DFT results

According to r²SCAN, monoclinic Y3Np2O10 (space group No. 12) has a volume of 12.6 Å³ per atom.
At the r²SCAN level, tetragonal NaZnVO4 (space group No. 82) shows a volume of 15.2 Å³ per atom.
At the r²SCAN level, La3Ni2Pt2Ge4 (space group Immm) shows a volume of 20.3 Å³ per atom.
According to r2SCAN+rVV10, monoclinic Na3LaY2Se6 (space group No. 12) has a volume of 26.1 Å³ per atom.
According to r2SCAN+U, monoclinic Na4Fe2O5 (space group No. 14) has a volume of 13.4 Å³ per atom. In the lab, it shows a volume of 13.62 Å³/atom (diffraction).
At the r2SCAN+U level, trigonal PrCoIrO6 (space group No. 149) shows a volume of 12.6 Å³ per atom.
At the r²SCAN level, orthorhombic HfFeGe (space group No. 62) shows a volume of 15.7 Å³ per atom.
According to r²SCAN, monoclinic Li4Cu3O6 (space group No. 8) has a volume of 10.1 Å³ per atom.
According to r²SCAN, orthorhombic Ce2NHCl2 (space group No. 72) has a volume of 19.3 Å³ per atom.
According to r²SCAN, rhombohedral PuCm6O12 (space group No. 148) has a volume of 15.2 Å³ per atom.
At the r2SCAN+rVV10 level, monoclinic Rb2CeAcSe4 (space group No. 10) shows a volume of 34.4 Å³ per atom.
According to r²SCAN, rhombohedral BaMg4AgZn2 (space group No. 166) has a volume of 24.3 Å³ per atom.
According to r²SCAN, ScZr2Zn9 (space group R-3m) has a volume of 16.1 Å³ per atom.
At the r2SCAN+rVV10 level, Tl2PuSbTe4 (space group P2/m) shows a volume of 34.6 Å³ per atom.
According to r²SCAN, LaPtAuIn2 (space group P4/nmm) has a volume of 23.5 Å³ per atom.
At the r2SCAN+U level, orthorhombic CsCrPuO6 (space group No. 74) shows a volume of 15.4 Å³ per atom.
According to r²SCAN, monoclinic Y2CoGa2 (space group No. 12) has a volume of 20.6 Å³ per atom.
At the r²SCAN level, triclinic CaPdVO5 (space group No. 2) shows a volume of 12.7 Å³ per atom.
According to r²SCAN, hexagonal Y3Mg3PtZn2 (space group No. 189) has a volume of 22.3 Å³ per atom.
At the r²SCAN level, orthorhombic Sc2RhCuGa4 (space group No. 38) shows a volume of 16.2 Å³ per atom.
At the r2SCAN+rVV10 level, K2PbZrS4 (space group P2/m) shows a volume of 25.5 Å³ per atom.
At the r²SCAN level, orthorhombic Ca2Pt3Au4 (space group No. 69) shows a volume of 18.9 Å³ per atom.
At the r²SCAN level, Ba2Au6GeSi (space group C2/m) shows a volume of 24.0 Å³ per atom.
At the r²SCAN level, orthorhombic Sc6AgZn5 (space group No. 65) shows a volume of 18.7 Å³ per atom.
At the r²SCAN level, orthorhombic Sm3Ir (space group No. 62) shows a volume of 28.5 Å³ per atom.
At the r²SCAN level, Sc2Co2Al (space group Cmmm) shows a volume of 16.6 Å³ per atom.
At the r²SCAN level, LaNi2Pt (space group R-3m) shows a volume of 18.6 Å³ per atom.
At the r²SCAN level, tetragonal Hf3Sn (space group No. 139) shows a volume of 21.8 Å³ per atom.
According to r²SCAN, orthorhombic BaNiP (space group No. 64) has a volume of 22.5 Å³ per atom.
At the r²SCAN level, tetragonal Li4MgPt2In (space group No. 115) shows a volume of 15.5 Å³ per atom.
At the r2SCAN+rVV10 level, monoclinic Y5Bi2 (space group No. 15) shows a volume of 30.9 Å³ per atom.
At the r2SCAN+rVV10 level, monoclinic C9H7NO (space group No. 14) shows a volume of 9.7 Å³ per atom.